First-principles data

1. eitelite Na2MgC2O6: GGA-PBEsol length of lattice vector a 4.946 Å, lattice parameter c 16.300 Å; vs experimental value: a = 4.946, c = 16.422 Å (diffraction)
2. InRbS2 in C2/c, geometry: r2SCAN-rVV10: r2SCANh theoretical smallest valence-to-conduction band separation at the same k-point 3.34 eV
3. CsCl-type IrSc: r2SCANh length of lattice vector a 3.206 Å; vs experimental value: a = 3.206 Å
4. zinc-blende BP in F-43m: optB86b-vdW P-wave velocity 11.3 km s⁻¹, transverse sound velocity vt 7.39 km s⁻¹, ΘD 1058 K; vs experimental value: Debye temperature = 985 K